crystal & symmetry & case & observed & theory & remark & result \\
\hline
willemite-II Si$_{3}$N$_{4}$ & - & - & Si3N4 (P63/m): bulk modulus = 270 GPa (equation of state) & PET-OMat-S+D3(BJ) (machine-learned potential) & - & K$_{0}$ 260 GPa \\
rhombohedral Ga$_{2}$Al$_{5}$ & R$\bar{3}$m, rhombohedral & neutral N$_{\mathrm{i}}$ center, Ga-rich environment, 28 atoms per supercell & - & PBE & - & formation energy E$_{f}$ -0.98 eV \\
tetragonal AlPS$_{4}$ & P$\bar{4}$2c, tetragonal & Zn$_{\mathrm{Al}}$ center, 1/4 substitution & - & PBEsol+D3(BJ) & doubtful & total magnetization of the cell 0.000 Bohr magnetons; max. atomic spin moment m$_{s}$ 0.000 Bohr magnetons \\
orthorhombic CoWP & Pnma, orthorhombic & Mn$_{\mathrm{Co}}$ center, 1/8 substitution & - & PBE & - & unit-cell parameter a 5.806 angstrom; b-axis lattice constant 3.749 angstrom; c 6.741 angstrom; average distance from the impurity site to the 4 nearest atoms 2.261 angstrom; per-atom volume change ΔV/V$_{0}$ 0.112 % \\
monoclinic Ga$_{3}$Sn (010) surface & Cm, monoclinic & 10.5 Å thick film & - & PBE & - & mean nearest-neighbour (NN) spacing 2.591 angstrom; film thickness (nucleus to nucleus) 7.634 angstrom; minimum atomic pair distance r$_{min}$ 2.532 angstrom \\
RuAl$_{2}$ & - & (10-10) film, slab thickness ca. 15 Å, Miller indices {211} referred to the underlying cubic lattice & - & PBEsol & - & calculated band gap 0.00 eV \\
monoclinic Pt$_{3}$Au (001) surface & C2/c, monoclinic & 6.9 Å thick film & - & PET-OMAD-S (machine-learned potential) & - & surface energy σ 1.49 J m-2 \\
Cu2InAlO4 & R-3m & Cd substituting for In, 1 in 4 & - & PET-OMat-S (machine-learned potential) & - & ΔE$_{sub}$ 1.62 eV \\
orthorhombic CoNi$_{2}$Si$_{6}$ & Immm, orthorhombic & - & - & PBEsol & - & N(E) within ~0.4 eV of E$_{F}$ 0.171 states/eV per atom \\
BiSbTe$_{3}$ & - & sheet & - & BLYP & - & ionisation energy 4.88 eV \\
tetragonal HfO$_{2}$ (100) surface & - & 10.8 Å thick film & HfO2 (phase not stated): electron affinity = 2.5 eV & rev-vdW-DF2 & - & electron affinity 2.42 eV \\
Sc2InN3 & P-3m1 & (10-10) surface, 5.6 Å film & - & PBE & - & surface energy σ 2.52 J m-2 \\
tetragonal Mg$_{3}$H$_{2}$Cl$_{4}$ (100) surface & I4/mmm, tetragonal & 14.6 Å thick film & - & PBE+D3 & doubtful: it includes the strain energy of another functional's geometry & surface energy σ 0.31 J m-2 \\
Zr2SSe2Te & Pm & sheet, 1 layer & - & PBE+D3(BJ) & doubtful & N(E) within ~0.2 eV of E$_{F}$ 0.129 states/eV per atom \\
dhcp Co (0001) surface & P6$_{3}$/mmc, hexagonal & 13.9 Å thick film & Co (Fm-3m): mean surface energy = 2.282 J/m² (high temperature, near melting point) & r2SCAN & doubtful: it includes the strain energy of another functional's geometry & surface energy σ 2.28 J m-2 \\
wurtzite CdTe & P63mc & - & a = 4.57, c = 7.47 Å (hexagonal), density = 5.9 g/cm³ (wurtzite, 300 K) & r2SCAN & - & unit-cell parameter a 4.632 angstrom; c 7.597 angstrom; mass per unit volume 5.647 g cm⁻³; mean nearest-neighbour (NN) spacing 2.840 angstrom; minimum atomic pair distance r$_{min}$ 2.840 angstrom \\